With PBE, we obtain for a (001)-oriented surface of orthorhombic manganese monophosphide (11.7 Å thick) a theoretical band gap of 0.0 eV. Experimentally, bulk MnP (Pnma) has a band gap of 0 eV (a metal, no gap).

Calculations on a (0001)-oriented surface of C40 chromium disilicide (6.3 Å thick) with LAK (remark: doubtful: it includes the strain energy of another functional's geometry) yield a surface energy of 1.9 J/m2.

Calculations on a neutral missing Si atom (site 1 of 2) in GeO8Si3 (P2/m, no. 10) (48 atoms per supercell, pure elements as reference) with PBEsol yield a formation energy of 14.4 eV.

Calculations on a (11-20)-oriented surface of tantalum niobium carbide (TaNbC2) (P-6m2, no. 187) (7.4 Å thick) with PBEsol yield a density of states within about 0.2 eV of the Fermi level of 0.531 states/eV per atom.

Calculations on substitutional As on the C site (5-fold site) in rhombohedral tetraaluminium tricarbide (+1.5% (0001) epitaxial strain, dopant fraction 1/12) with PBEsol yield a lattice constant a of 3.389 Å, a lattice constant c of 25.61 Å, a mean distance from the doped site to its 5 nearest neighbours of 2.326 Å and a change in volume per atom of 2.748 %.

Calculations on an ultrathin sheet of AsBi2SbSeTe5 (Pm, no. 6) (1 ML) with HSE06@PBE yield a theoretical smallest direct gap of 1.155 eV.

With LDA (VWN), we obtain for CoAgSiGe (Pmc21) (remark: doubtful: it includes the strain energy of another functional's geometry) an energy of mixing from CoAgSi2 and CoAgGe2 in the Pmc21 structure of -7.318 meV/atom.

Calculations on a (001)-oriented surface of rutile vanadium(IV) oxide (P42/mnm, no. 136) (7.1 Å thick) with PBE yield a density of states within about 0.2 eV of the Fermi level of 0.453 states/eV per atom, a spin polarisation near the Fermi level of 95.16 % and a largest spin moment on one atom of 0.741 μB.

With PBE+D3(BJ), we obtain for an ultrathin sheet of BiSb3Se2Te4 (Cm, no. 8) (3 monolayers) a cleavage energy of 0.4 J/m2.

Calculations on the (010) surface of Co2AgCu (Cm) (5.2 Å film) with vdW-DF-cx yield a work function of 4.2 eV.

Calculations on a (100)-oriented surface of η2-AlCu (15.9 Å thick) with PBE yield a work function of 4.0 eV.

With rev-vdW-DF2, we obtain for GeSb2Se2Te2 (R3m) a theoretical widest gap near the Fermi level of 0.409 eV and a theoretical gap between filled and empty levels of 0.409 eV.